DFT results

Crystal  Symmetry  System  Method  ρ(300 K) [uOhm cm]  expt.
SrMgCuGa  R3m  -  r2SCAN  23.9  -
Heusler SnPd$_2$Y  -  pressurized to 2.5 GPa  PBEsol  87.1  SnPd2Y (Fm-3m) at ambient pressure: resistivity 70.45 μΩ cm (polycrystal, 300 K, ac van der Pauw four-probe)
CsCl-type AlRu  -  -  PBEsol  6.6  resistivity 14.3 μΩ cm (polycrystal, 300 K, van der Pauw)
Ti$_2$Hf  P-6m2, no. 187  -  r2SCAN  62.4  -
TiWSi$_2$  P4mm, no. 99  using the WMoSi$_2$ cell parameters  r2SCAN  15.9  -
RhMo$_2$Nb$_3$  P4/mmm, no. 123  -  PBEsol  23.4  -
BaCaZn2Ag2  P-3m1  -  PBEsol  32.5  -
Cu$_2$LaBaSb$_2$  P-3m1, no. 164  -  PBEsol  93.6  -
CuAuPt$_2$  P4/mmm, no. 123  -  r2SCAN  5.6  -
Nb4SnC2P  P-6m2  on the lattice of Nb4GaC2P  PBEsol  18.4  -
SnIn$_3$Sr$_2$  Cm, no. 8  -  PBEsol  61.5  -
CaRhSiN  P4/nmm  -  r2SCAN  42.8  -